First-principles data

formula & symmetry & theory & result & experiment \\
\hline
tetragonal CdHg2MgSe4 & I-42m, no. 121 & HSE06 hybrid DFT & calculated smallest direct band-gap energy Eg,dir 1.13 eV & - \\
tetragonal SnZn3As2Te2 & P-4m2, no. 115 & r2SCAN+rVV10 & calculated smallest direct band-gap energy Eg,dir 0.75 eV & - \\
rhombohedral BiYLa6O12 & R-3, no. 148 & HSE06 hybrid DFT & calculated smallest direct band-gap energy Eg,dir 4.40 eV & - \\
tetragonal GaCsGe4Se10 & I-4, no. 82 & HSE06 hybrid DFT & calculated smallest direct band-gap energy Eg,dir 2.92 eV; calculated band gap in the presence of spin-orbit coupling 2.82 eV & - \\
La2ZnO4 & I4/mmm & HSE06 hybrid DFT & calculated smallest direct band-gap energy Eg,dir 4.29 eV; calculated band gap in the presence of spin-orbit coupling 1.94 eV & - \\
GeS & R3m & HSE06 hybrid DFT & calculated smallest direct band-gap energy Eg,dir 0.62 eV & GeS (Pnma): smallest direct gap = 1.6 eV (single crystal, room-temperature absorption) \\
triclinic Be7Mg5La6P6N24 & P1, no. 1 & HSE06 hybrid DFT & calculated smallest direct band-gap energy Eg,dir 3.87 eV; calculated band gap in the presence of spin-orbit coupling 3.86 eV; ρ_calc 4.74 g/cm³; energy above the convex hull of competing phases 26 meV atom⁻¹ & - \\
trigonal SnCa2Te3 & P-3m1, no. 164 & HSE06+D3 & calculated smallest direct band-gap energy Eg,dir 1.11 eV; calculated band gap in the presence of spin-orbit coupling 0.89 eV; ρ_calc 5.26 g/cm³; energy above the convex hull of competing phases 23 meV atom⁻¹ & - \\
calcite-type GaBO3 & - & HSE06 hybrid DFT & calculated smallest direct band-gap energy Eg,dir 6.21 eV; calculated band gap in the presence of spin-orbit coupling 6.20 eV & - \\
tetragonal Ta2La2O7Cl2 & P42/m, no. 84 & HSE06 hybrid DFT & calculated smallest direct band-gap energy Eg,dir 4.34 eV & - \\
alpha-B2O3 & - & HSE06 hybrid DFT & calculated smallest direct band-gap energy Eg,dir 8.71 eV & - \\
trigonal Ca2SrF6 & P-3m1, no. 164 & HSE06 hybrid DFT & calculated smallest direct band-gap energy Eg,dir 9.37 eV & - \\
orthorhombic K2TeO4 & Pbcn, no. 60 & HSE06 hybrid DFT & calculated smallest direct band-gap energy Eg,dir 4.05 eV & - \\
TiSnSeS2 & Pnma & HSE06 hybrid DFT & calculated smallest direct band-gap energy Eg,dir 0.60 eV & - \\
trigonal GeW2Se4S & P3m1, no. 156 & HSE06 hybrid DFT & calculated smallest direct band-gap energy Eg,dir 1.68 eV; calculated band gap in the presence of spin-orbit coupling 1.33 eV & - \\
monoclinic SnMg2Se4 & P2/m, no. 10 & HSE06 hybrid DFT & calculated smallest direct band-gap energy Eg,dir 1.08 eV & - \\
monoclinic Cs2AsSe2 & C2/m, no. 12 & r2SCAN+rVV10 & calculated smallest direct band-gap energy Eg,dir 1.73 eV; calculated band gap in the presence of spin-orbit coupling 1.71 eV & - \\
spinel Al2CdO4 & - & HSE06 hybrid DFT & calculated smallest direct band-gap energy Eg,dir 4.50 eV; ρ_calc 5.22 g/cm³; energy above the convex hull of competing phases 10 meV atom⁻¹ & - \\
VO2F·H2O & P21 & HSE06 hybrid DFT & calculated smallest direct band-gap energy Eg,dir 3.33 eV & - \\
orthorhombic TiCrSbO6 & Cmm2, no. 35 & r2SCAN+U & calculated smallest direct band-gap energy Eg,dir 1.87 eV & - \\
tetragonal LaBaHOF2 & P4mm, no. 99 & r2SCAN+rVV10 & calculated smallest direct band-gap energy Eg,dir 3.36 eV & - \\
tetragonal Cu2SrSiSe4 & I-42m, no. 121 & HSE06 hybrid DFT & calculated smallest direct band-gap energy Eg,dir 1.70 eV & - \\
trigonal Hf2ScTlS6 & P-31m, no. 162 & HSE06 hybrid DFT & calculated smallest direct band-gap energy Eg,dir 2.67 eV; calculated band gap in the presence of spin-orbit coupling 2.05 eV & - \\
monoclinic CuAgSb2S4 & C2/c, no. 15 & HSE06 hybrid DFT & calculated smallest direct band-gap energy Eg,dir 2.27 eV & - \\
Ag2ZnBr4 & Fd-3m & HSE06 hybrid DFT & calculated smallest direct band-gap energy Eg,dir 2.71 eV & - \\
orthorhombic CdSO4 & Cmcm, no. 63 & HSE06 hybrid DFT & calculated smallest direct band-gap energy Eg,dir 5.33 eV; calculated band gap in the presence of spin-orbit coupling 4.99 eV; ρ_calc 4.29 g/cm³; energy above the convex hull of competing phases -79 meV atom⁻¹ & CdSO4 (Pmn21): density = 4.691 g/cm³ (293 K) \\
tetragonal Li4KCsSe2S & P4/nmm, no. 129 & HSE06 hybrid DFT & calculated smallest direct band-gap energy Eg,dir 2.77 eV; calculated band gap in the presence of spin-orbit coupling 2.62 eV; ρ_calc 3.10 g/cm³; energy above the convex hull of competing phases 44 meV atom⁻¹ & - \\
rhombohedral Sb2S3 & R-3m, no. 166 & HSE06+D3 & calculated smallest direct band-gap energy Eg,dir 0.59 eV; calculated band gap in the presence of spin-orbit coupling 0.48 eV; ρ_calc 4.90 g/cm³; energy above the convex hull of competing phases 87 meV atom⁻¹ & Sb2S3 (Pnma): smallest direct gap = 1.72 eV (single crystal, direct, optical absorption); Sb2S3 (antimonite, Pnma): band gap = 1.7 eV; Sb2S3 (stibnite, Pnma): density = 4.63 g/cm³ (calculated from X-ray cell) \\
monoclinic Zr3Ca2O8 & C2/m, no. 12 & r2SCAN0 & calculated smallest direct band-gap energy Eg,dir 6.72 eV; ρ_calc 4.35 g/cm³; energy above the convex hull of competing phases 64 meV atom⁻¹ & - \\
stannite ZnCu2GeSe4 & I-42m, no. 121 & HSE06 hybrid DFT & calculated smallest direct band-gap energy Eg,dir 0.88 eV; ρ_calc 5.45 g/cm³; energy above the convex hull of competing phases 7 meV atom⁻¹ & density = 5.549 g/cm³ (stannite, 300 K, X-ray); ZnCu2GeSe4 (I-4): band gap = 1.38 eV (powder, diffuse reflectance) \\
tetragonal NiGeSi2P4 & I-4, no. 82 & HSE06 hybrid DFT & calculated smallest direct band-gap energy Eg,dir 0.97 eV; ρ_calc 3.65 g/cm³ & - \\
orthorhombic AuZnF7 & Imma, no. 74 & HSE06 hybrid DFT & calculated smallest direct band-gap energy Eg,dir 3.30 eV; calculated band gap in the presence of spin-orbit coupling 3.26 eV & - \\